Calculated properties

PBE run on tetragonal TaAs (I41md, tetragonal), (001) biaxial strain, ε = -0.75% finished: E_strained − E_unstrained = 1.883 meV atom⁻¹, average of the two in-plane principal stresses (tension taken as positive) = -2.257 GPa
PET-MAD-S 1.6 (machine-learned potential) run on cubic Sr4Cl5F3 (P-43m, cubic) finished: softest optical mode frequency at q = 0 (negative if unstable) = -97.32 1/cm
LDA run on 3R-WS2 (R3m, rhombohedral), uniaxial strain ∥ [0001]: +2% finished: electron band mass = 0.51 mₑ
PET-OMat-S (machine-learned potential) run on GeBiInTe4, ultrathin sheet (remark: without LO-TO splitting) finished: highest optical phonon frequency at Γ = 153 1/cm
PBEsol run on trigonal ordered Cd0.75Mg0.25Se0.75Te0.25 (P3m1, trigonal), uniaxial strain ∥ [11-20]: +1.5% finished: cell volume per atom = 29 Å3/atom
PBEsol run on tetragonal KBrF4 (I4/mcm, tetragonal) finished: softest optical mode frequency at q = 0 (negative if unstable) = 63.90 1/cm
PET-OMat-S (machine-learned potential) run on tetragonal Pt2AgZn (P4/mmm, tetragonal) finished: compression modulus = 160 GPa
PBE run on tetragonal ordered Hf0.75Zr0.25Se2 (P-42m, tetragonal) finished: calculated bandgap = 0.3 eV
Tersoff (force field) run on Ge3Si11 (Imm2), +3% uniaxial strain along [100] finished: cell volume per atom = 21 Å3/atom
PBE run on monoclinic Ga3AlAs3Bi (Pm, monoclinic) (remark: doubtful: it includes the strain energy of another functional's geometry) finished: heat of formation = -0.2 eV/atom
SevenNet-0 (machine-learned potential) run on beta-Zn2V2O7 (C2/m, monoclinic), at 3 gigapascals finished: cell volume per atom = 12 Å3/atom; vs measured: Zn2V2O7 (C2/m) at ambient pressure: volume = 12.71 Å³/atom (diffraction)
SevenNet-l3i5 (machine-learned potential) run on rhombohedral ScYBiAlO6 (R3, rhombohedral) finished: cell volume per atom = 13 Å3/atom
PBE run on Cu2PbGeSe4 (I-4), -1.5% biaxial strain in the (001) plane finished: a = 5.806 Å, unit-cell parameter c = 12.30 Å, ρ = 5.788 g/cm3, ⟨d_NN⟩ = 2.521 Å, min. Cu–1NN distance = 2.461 Å, longest Cu bond length in the first coordination shell = 2.484 Å
MACE-MPA-0 (machine-learned potential) run on trigonal CoCuIn (P3m1, trigonal), (0001) biaxial strain, ε_∥ = +1%, ε_⊥ = 0 finished: E_strained − E_unstrained = 2.598 meV atom⁻¹, average of the two in-plane principal stresses (tension taken as positive) = 2.803 GPa
PBE run on orthorhombic Co2TiRuSi8 (Pmm2, orthorhombic) finished: cell volume per atom = 14 Å3/atom
r²SCAN+SOC run on Ta2F (Fmmm) finished: average DOS within approximately ±0.2 eV of the Fermi level = 0.536 states/eV per atom, ⟨v_F⟩ = 5.258 10⁵ m/s